Simulation summary

At the r2SCAN level, Cl4Fr5H in I4/m shows a density of 4.747 g/cm³, a mean distance to the nearest neighbour of 3.438 Å, a lattice constant a of 11.14 Å, a lattice constant c of 7.091 Å and a mean distance from the Cl site to its 6 nearest neighbours of 3.560 Å.
According to PBEsol+D3, Br2Cl3Cs2Hg2I in Pm (remark: doubtful) has a hole mass (harmonic mean over directions) of 1.607 m_e.
According to OFR2, Ni3W in R-3m has a density of states within about 0.4 eV of the Fermi level of 1.333 states/eV per atom, a spin polarisation near the Fermi level of 32.81 % and a largest spin moment on one atom of 0.726 μB.
According to r2SCAN, CuS2Y in Cm has a volume of 20.2 Å³ per atom. As measured, CuS2Y (Pnma) has a volume of 21.06 Å³/atom (diffraction).
According to MS-PBEl, HfTiMnPd in P4mm has a volume of 15.4 Å³ per atom.
At the PET-MAD-S 1.6 (machine-learned potential) level, AgGaSiSe4 in I-4 shows an elastic constant C44 of 28.22 GPa, a Poisson's ratio (Hill average) of 0.271, a longitudinal speed of sound in a polycrystal of 3.555 km/s, a transverse speed of sound in a polycrystal of 1.992 km/s and an elastic Debye temperature of 226.4 K.
At the BEEF-vdW level, AlCoCu in I4mm (-1.2% uniaxial strain along [110]) shows a volume of 12.1 Å³ per atom.
According to HSE06, Mg2HgZn5Se8 in P3m1 (+3% uniaxial strain along [11-20]) (remark: without LO-TO splitting) has a highest zone-center phonon of 330 cm⁻¹.